{"formula": "tetragonal FeAsO4", "sg": "I41md", "xc": "r2SCAN+rVV10", "formation energy per atom [eV/atom]": -1.46, "experiment": "FeAsO4 (P21/c): formation enthalpy = -899 kJ/mol (298.15 K, calorimetry)"}
{"formula": "trigonal Pt2Te3", "sg": "P-3m1", "xc": "optB86b-vdW", "formation energy per atom [eV/atom]": -0.16}
{"formula": "monoclinic EuSiSe3", "sg": "P21", "xc": "r2SCAN+rVV10", "formation energy per atom [eV/atom]": -1.19}
{"formula": "WTe2Cl6", "sg": "P-1", "xc": "r2SCAN+U+rVV10", "formation energy per atom [eV/atom]": -0.74}
{"formula": "rhombohedral Mn2CoGa", "sg": "R-3m", "xc": "r2SCAN", "formation energy per atom [eV/atom]": -0.18}
{"formula": "orthorhombic TmAg4Al", "sg": "Cmc21", "xc": "r2SCAN", "formation energy per atom [eV/atom]": -0.25}
{"formula": "tetragonal USbP", "sg": "P4/nmm", "xc": "r2SCAN+rVV10", "formation energy per atom [eV/atom]": -0.79}
{"formula": "scheelite LiDyF4", "xc": "r2SCAN", "formation energy per atom [eV/atom]": -4.08}
{"formula": "cubic MnTi3N4", "sg": "Pm-3m", "xc": "r2SCAN", "formation energy per atom [eV/atom]": -1.61}
{"formula": "K2MnPdF6", "sg": "P21/c", "xc": "HSE06", "formation energy per atom [eV/atom]": -2.50}
{"formula": "rhombohedral PbGeO3", "sg": "R-3", "xc": "r2SCAN", "formation energy per atom [eV/atom]": -1.63}
{"formula": "ThCl2F2", "sg": "P21/m", "xc": "r2SCAN+rVV10", "formation energy per atom [eV/atom]": -3.52}
{"formula": "cubic HfVF6", "sg": "Fm-3m", "xc": "r2SCAN+rVV10", "formation energy per atom [eV/atom]": -3.69}
{"formula": "NaCu3Se2", "sg": "P2/c", "xc": "HSE06", "formation energy per atom [eV/atom]": -0.48}
{"formula": "KPdCrF6", "sg": "Cc", "xc": "r2SCAN+U", "formation energy per atom [eV/atom]": -2.51}
{"formula": "K2CoMnS4", "sg": "F222", "xc": "r2SCAN", "formation energy per atom [eV/atom]": -1.01}